How well do first-principles methods describe α-ThSi2-type LaSi2 (I41/amd)?

Band gap
- calculated, v2-sregTM: 0.00 eV
- calculated, PBE: 0.00 eV
- calculated, HSE06: 0.00 eV
- calculated, HISS: 0.00 eV
- calculated, LDA: 0.00 eV
- calculated, optB88-vdW: 0.00 eV
- calculated, r2SCAN+rVV10: 0.00 eV
- calculated, LAK, on the r2SCAN structure: 0.00 eV
- calculated, PBE0: 0.00 eV
- calculated, vdW-DF-cx: 0.00 eV
- calculated, r2SCAN: 0.00 eV
- calculated, PBEsol: 0.00 eV
- calculated, rev-vdW-DF2: 0.00 eV
- calculated, B3LYP: 0.00 eV
- experiment: 0 eV (a metal, no gap)

Superconducting temperature
- calculated, isotropic Eliashberg theory in r2SCAN: 1.9 K
- calculated, r2SCAN: 1.9 K
- calculated, r2SCAN, by McMillan's formula: 2.2 K
- calculated, anisotropic Eliashberg theory in PBEsol: 2.2 K
- calculated, isotropic Eliashberg theory in PBEsol: 2.2 K
- calculated, r2SCAN, by Allen and Dynes formula: 2.3 K
- experiment: 2.3 K (from the heat capacity)

Thermal expansion at 300 K
- calculated, PET-MAD, quasi-harmonic to first order (on a structure that the potential relaxed and DFT didn't), by a learned potential: 16 10⁻⁶/K
- experiment: 7.8 10⁻⁶/K (293 to 843 K)

Debye temperature
- calculated, r2SCAN: 346 K
- calculated, PBEsol: 332.8 K
- experiment: 425 K (ThSi2 type, polycrystal, resistivity, Grüneisen-Bloch fit, 1.2-300 K)
- experiment: 252 K (ThSi2 type, polycrystal, calorimetric)

Lattice constant c
- calculated, BLYP: 13.82 Å
- calculated, r2SCAN: 13.67 Å
- calculated, PBE0: 13.45 Å
- calculated, rev-vdW-DF2: 13.86 Å
- calculated, SCAN: 13.55 Å
- calculated, optB86b-vdW: 13.86 Å
- calculated, revPBE: 13.94 Å
- calculated, PBEsol: 13.79 Å
- calculated, B3LYP: 13.58 Å
- calculated, HSE06: 13.48 Å
- calculated, PBE: 13.87 Å
- calculated, PBE+D3: 13.8 Å
- calculated, LDA: 13.76 Å
- calculated, AM05: 13.8 Å
- experiment: 13.74 Å (ThSi2 type)
- experiment: 13.75 Å (diffraction)

Lattice constant a
- calculated, revPBE+D3: 4.231 Å
- calculated, revTPSS: 4.282 Å
- calculated, optB86b-vdW: 4.316 Å
- calculated, PBEsol: 4.278 Å
- calculated, PBE: 4.337 Å
- calculated, RPBE: 4.376 Å
- calculated, optB88-vdW: 4.365 Å
- calculated, r2SCAN: 4.381 Å
- calculated, AM05: 4.266 Å
- calculated, SCAN: 4.383 Å
- calculated, HSE06: 4.271 Å
- calculated, B3LYP: 4.484 Å
- calculated, PBE0: 4.398 Å
- calculated, LDA: 4.237 Å
- experiment: 4.318 Å (Cc (ThSi2 type))